crystal, space group, case, theory, remark, result, lab value
CuPtBa2Sb2, P-6m2, -, TPSS, doubtful: it includes the strain energy of another functional's geometry, heat of formation -0.82 eV per atom, -
antimony sulfide, P21/m, -, OFR2, -, E_onset (α = 10 μm⁻¹) 1.444 eV; reflectivity at 589 nm 48.91 %; refractive index at 589 nm 4.539; extinction coefficient k at 589 nm 2.203; refractive index at 193 nm 1.234; extinction coefficient k at 193 nm 1.796, "Sb2S3 (amorphous): refractive index 2.943 (at 800 nm, ellipsometry)"
ordered Cd0.5Mg0.5S, Cmc21, -, HSE06 hybrid DFT, doubtful: the result may have an error that comes from the set-up or the analysis, average distance from the S site to its first coordination shell 2.463 Å, -
ScZrNO2, I212121, -, HSE06 hybrid DFT, -, calculated min. direct gap 3.857 eV; direction-averaged hole mass m_h (harmonic mean) 0.911 m_e, -
SrCaFeGeO6, F-43m, on the lattice of SrCaFeSnO6, LDA (VWN), -, calculated band gap E_g 0.00 eV, -
krypton, P63/mmc, +2% strain applied along the [1-100] axis, HSE06+D3, -, calculated band gap E_g 8.63 eV, unstrained Kr (Fm-3m): optical gap 10.17 eV (n=1 exciton in vacuum-ultraviolet absorption)
YSCl, Pmmn, -, SevenNet-0+D3(BJ) (machine-learned potential), -, heat of formation -2.34 eV per atom, -
CH7P7Se4, Pc, -, DFT-LDA, doubtful: it includes the strain energy of another functional's geometry, heat of formation 0.15 eV per atom, -
Mg2PdO3, Immm, -, DFT-LDA, "doubtful: a missing or small moment may come from starting with too little spin, or none", DOS within ~0.4 eV of E_F 0.487 states/eV per atom, -
ZrCs2Br5Cl, I4mm, -, r2SCAN meta-GGA, -, heat of formation -2.10 eV per atom, -
SnZrS2Se2, C2/m, -, r²SCAN+D3(BJ), -, DOS within ~0.2 eV of E_F 0.126 states/eV per atom, -
zinc sulphide, P3m1, biaxially strained by -2.4% in the (11-20) plane, DFT (PBEsol), -, calculated band gap E_g 2.12 eV, "unstrained ZnS (phase not stated): band gap 3.54 eV (300 K, direct)"
In3GaTeSe3, Pm, Pm order with 28% unlike pairs, HSE06+D3(BJ), doubtful: it includes the strain energy of another functional's geometry, total energy with respect to the Pm configuration with 39% unlike-atom pairs -0.168 meV per atom, -
ZrTiV3Ni, R3m, -, PET-OMat-S (machine-learned potential), -, elastic stiffness coefficient c44 50.64 GPa; Voigt-Reuss-Hill Poisson ratio ν_VRH 0.359; aggregate compressional wave velocity V_P 5.620 km/s; v_t (polycrystal) 2.635 km/s; Debye temperature from elastic wave velocities 356.8 K, -
MnFeCo4Ga2, R-3m, R-3m order with 100% unlike pairs, r²SCAN+rVV10, -, magnetic moment per atom 1.23 Bohr magnetons per atom, -
Sb4MnSe8, R-3m, -, PET-OMat-S (machine-learned potential), -, Voigt–Reuss–Hill shear modulus 19.13 GPa; VRH Young's modulus 48.92 GPa; elastic stiffness coefficient c11 70.64 GPa; elastic stiffness coefficient c12 29.13 GPa; elastic stiffness coefficient c13 22.38 GPa; elastic stiffness coefficient c33 49.39 GPa, -